Calculated properties

With PBEsol, we obtain for gallium aluminum nitride (Ga₂AlN₃) (P6₃mc) (biaxially strained by -2% in the (101̄0) plane) an atomic volume of 10.8 Å³ per atom.
With r²SCAN+rVV10, we obtain for CrTaC2 (P4/mmm) an atomic volume of 10.3 Å³ per atom.
With PBEsol, we obtain for Ge2 O8 Si1 Sn1 (Imm2) (biaxially strained by +3% in the (100) plane) an atomic volume of 10.2 Å³ per atom.
Calculations on TiSiO4 (C2) with PET-OMat-S (machine-learned potential) yield an atomic volume of 20.9 Å³ per atom.
Calculations on ordered Ga₀.₈Al₀.₂P (Imm2) (biaxially strained by -3.6% in the (001) plane) with GFN1-xTB (tight binding) yield an atomic volume of 21.4 Å³ per atom.
Calculations on S2 Se1 Sn3 (C2/m) (Immm ordering) with PBE yield an atomic volume of 25.8 Å³ per atom.
With r2SCAN, we obtain for gold tin antimonide (AuSn₈Sb) (C222) (under 2 GPa) an atomic volume of 26.6 Å³ per atom.
With PBEsol, we obtain for cubic perovskite barium zirconate (biaxially strained by -1.5% in the (001) plane) an atomic volume of 14.6 Å³ per atom. Experimentally, unstrained BaZrO3 (Pm-3m) has a volume of 14.73 Å³/atom (diffraction).
Calculations on double perovskite MgGd₂IrO₆ with PBE+U yield an atomic volume of 12.0 Å³ per atom.
With PBEsol, we obtain for BaTaO3 (P63/mmc) an atomic volume of 14.4 Å³ per atom.
Calculations on zinc-blende ZnS (biaxially strained by +1% in the (001) plane) with PBE yield an atomic volume of 20.3 Å³ per atom. When unstrained ZnS (F-43m) is measured, the volume is 19.84 Å³/atom (diffraction).
With PET-MAD-S 1.6 (machine-learned potential), we obtain for gold gallium telluride (AuGaTe₂) (I4/mcm) (remark: doubtful: it relaxed to a cell whose proportions differ from the given one's by over 8%) an atomic volume of 25.4 Å³ per atom.
With PBEsol, we obtain for the Sc-Ir-Pt-Ga compound Sc₄IrPtGa₂ (R3̄m) (biaxially strained by -0.8% in the (0001) plane) an atomic volume of 17.3 Å³ per atom.
With r2SCAN, we obtain for rhombohedral bismuth (biaxially strained by -1% in the (0001) plane) an atomic volume of 36.6 Å³ per atom. Experimentally, unstrained Bi (R-3m) has a volume of 35.38 Å³/atom (diffraction).
With PBE, we obtain for the Rb-Co-Au compound RbCo₉Au₅ (P6₃/mmc) an atomic volume of 17.5 Å³ per atom.
Calculations on indium gallium aluminum arsenide (InGa₂AlAs₄) (P4̄m2) ([100] axis strained uniaxially by -3.6%) with r2SCAN yield an atomic volume of 23.7 Å³ per atom.